Simulation summary

NiFr₂H₄ (No. 139) (at 1.5 GPa) was studied in hybrid DFT (HSE06), where its calculated smallest direct gap equals 2.774 eV and its median energy of the optical transitions equals 9.348 eV.
Within hybrid DFT (HSE06), Mg5CdS2Se4 (P1) is found to have a calculated smallest direct gap of 3.434 eV.
Within rev-vdW-DF2, GaSeBr₇ (No. 7) (-1% uniaxial strain along [100]) is found to have a calculated smallest direct gap of 2.087 eV.
scheelite-type NaO₄I (+0.5% biaxial strain in the (001) plane) was studied in HSE06@PBE, where its calculated smallest direct gap equals 3.982 eV.
ordered CaS₀.₈Se₀.₂ (No. 12) (+2.25% shear strain between [001] and [010]) was studied in DFT (PBEsol), where its calculated smallest direct gap equals 2.538 eV.
Bi2Sb4Se9 (P-1) was studied in r2SCAN-L, where its calculated smallest direct gap equals 0.288 eV.
CCl₃F₃Si (No. 12) was studied in r2SCAN+rVV10, where its calculated smallest direct gap equals 6.772 eV.
beta-tridymite SiO₂ (No. 194) (+2.25% shear strain between [11-20] and [0001]) was studied in hybrid DFT (HSE06), where its calculated smallest direct gap equals 7.181 eV, its energy relative to the unstrained cell equals 1.315 meV/atom and its shear stress equals 1.110 GPa. When unstrained SiO2 (P42/mnm) is measured, the optical gap is 8.75 eV (single crystal, 290 K, optical absorption threshold).